First-principles data

Task: estimate the BLYP result for monoclinic Ba3O15Sr2Ti5 (C2/m, No. 12).
Answer: formation energy from the elements -3.21 eV atom⁻¹

Task: estimate the B3LYP result for ScF3 (Pm-3m).
Answer: cell parameter a 4.054 angstrom
As measured, it has a = 4.01 Å (cubic, A-site-vacant perovskite).

Q: What does vdW-DF-cx give for cubic Y3Ga5O12 (yttrium gallium garnet) (Ia-3d, No. 230)?
A: The computed E_gap is 3.53 eV.
In experiments on it, the band gap is 6.6 eV (garnet, 298 K).

Task: estimate the vdW-DF3-opt2 result for beta-dimolybdenum nitride.
Answer: V/N 11.9 Å^3/atom
Experiment gives Mo2N (I41/amd) a volume of 11.76 Å³/atom (diffraction).

Q: What does r²SCANh give for trigonal RbFeMo2O8 (rubidium iron molybdate) (P-3m1, No. 164)?
A: The computed minimum direct band gap is 3.47 eV.

Task: estimate the HSE06+D3 result for CrB-type nickel monoboride.
Answer: V/N 7.6 Å^3/atom
When it is measured, the volume is 8.02 Å³/atom (diffraction).

Q: What does BEEF-vdW give for orthorhombic EuLiPSe4 (Ama2, No. 40)?
A: The m_spin(Eu) is 6.86 μB.

Task: estimate the PBE0 result for monoclinic TaCl4 (tantalum tetrachloride) (C2/m, No. 12).
Answer: formation energy from the elements -1.46 eV atom⁻¹
As measured, TaCl4 (C2/m) has a formation enthalpy of -705 kJ/mol (monoclinic, 298 K).

Task: estimate the PBE+D3 result for rhombohedral CdCl2 (cadmium chloride) (R-3m, No. 166).
Answer: V/N 25.1 Å^3/atom
In experiments on it, the volume is 24.94 Å³/atom (diffraction).

Task: estimate the vdW-DF-cx result for ZnCr2O4 (Fd-3m).
Answer: m_spin(Cr) 2.32 μB

Task: estimate the RPBE result for rhombohedral TiF3 (R-3c).
Answer: m_spin(Ti) 0.74 μB

Q: What does r²SCAN+D4 give for hexagonal Mn3Sn (P63/mmc, No. 194) (remark: in its own antiferromagnetic order)?
A: The magnetic moment per atom is 0.00 Bohr magnetons per atom.

Task: estimate the r²SCANh result for monoclinic B3Ba6BiS12 (P21/c, No. 14).
Answer: formation energy from the elements -1.68 eV atom⁻¹

Q: What does revPBE+D3 give for orthorhombic Ba3Ho2P4S16 (Pbcn, No. 60)?
A: The formation energy from the elements is -1.26 eV atom⁻¹.

Task: estimate the r²SCAN+D3 result for orthorhombic lanthanum gallate.
Answer: incompressibility 184 GPa
Measurements on it find a bulk modulus of 165 GPa (second-order Birch-Murnaghan fit to published V-P data).

Task: estimate the MS2 result for pyrite-type ruthenium diselenide.
Answer: formation energy from the elements -0.53 eV atom⁻¹
In the lab, RuSe2 (Pa-3) shows a formation enthalpy of -175.3 kJ/mol (298.15 K, weighted average of second- and third-law evaluations, selenium vapour pressure).